DFT results

Calculations on double perovskite TiZnLa2O6 with MACE-MPA-0 (machine-learned potential) yield a volume of 12.7 A^3/atom. Experimentally, TiZnLa2O6 (P21/c) has a volume of 12.33 Å³/atom (diffraction). Calculations on In4Au3AgNb4 [Imm2, No. 44] with HSE06 yield a volume of 18.7 A^3/atom. Calculations on Al3Cu2NiHf2Sc [Amm2, No. 38] with MACE-MPA-0 (machine-learned potential) yield a volume of 16.3 A^3/atom. With r2SCAN, we obtain for Ge2C [I-4m2, No. 119] a volume of 15.1 A^3/atom. With r2SCAN, we obtain for BiLa3S2 [P-3m1, No. 164] a volume of 29.0 A^3/atom. Calculations on CuNi2Co [R-3m, No. 166] with PET-OMat-S (machine-learned potential) yield a volume of 11.0 A^3/atom. Calculations on CsRbCd2Sb2 [P4mm] with r²SCAN+SOC yield a volume of 36.1 A^3/atom. Calculations on Pt8Ni [I4/mmm] with SevenNet-0 (machine-learned potential) yield a volume of 15.2 A^3/atom. Calculations on Ti2ZrN3 [P-62c, No. 190] with PBEsol yield a volume of 11.4 A^3/atom. Calculations on CuV5Si2 [P-4m2, No. 115] with PBEsol yield a volume of 12.4 A^3/atom. With rigid-ion Morse (force field), we obtain for SnZrO4 [C2/c, No. 15] a volume of 11.8 A^3/atom. With r2SCAN, we obtain for Ti3MoAl2 [Cmmm] a volume of 16.0 A^3/atom. Calculations on ordered SrNa2Se0.5S1.5 [Cm, No. 8] with BEEF-vdW yield a volume of 26.1 A^3/atom. Calculations on YScPd2Ga2 [P-3m1] with PET-OMAD-S (machine-learned potential) yield a volume of 18.1 A^3/atom. With PET-OMat-S (machine-learned potential), we obtain for La3NTeSe [P21/m, No. 11] a volume of 31.0 A^3/atom. Calculations on SrMg5P4 [P-3m1] with MACE-MPA-0 (machine-learned potential) yield a volume of 21.3 A^3/atom. With PBEsol, we obtain for Sn2InPdBa [I4mm, No. 107] a volume of 26.4 A^3/atom. Calculations on PuZn2 [Fd-3m] with PET-OMat-S (machine-learned potential) yield a volume of 19.0 A^3/atom. As measured, it has a volume of 19.47 Å³/atom (diffraction). With r2SCAN, we obtain for BaBi2 [I41/amd] a volume of 36.6 A^3/atom. With r2SCAN, we obtain for ZrSnS3 [Pnma, No. 62] a volume of 25.0 A^3/atom. When ZrSnS3 (Pnma) is measured, the volume is 23.63 Å³/atom (295 K, diffraction). With r²SCAN+D3(BJ), we obtain for Al3IrHf3Si2 [P-62m, No. 189] a volume of 16.2 A^3/atom. Calculations on Sn4AgAuNi2 [C2/m, No. 12] with r²SCAN+rVV10 yield a volume of 19.4 A^3/atom. Calculations on TaRuCu3Pt [R3m] with PBEsol yield a volume of 13.3 A^3/atom. Calculations on Au7PdCu [P312, No. 149] with r2SCAN yield a volume of 16.7 A^3/atom.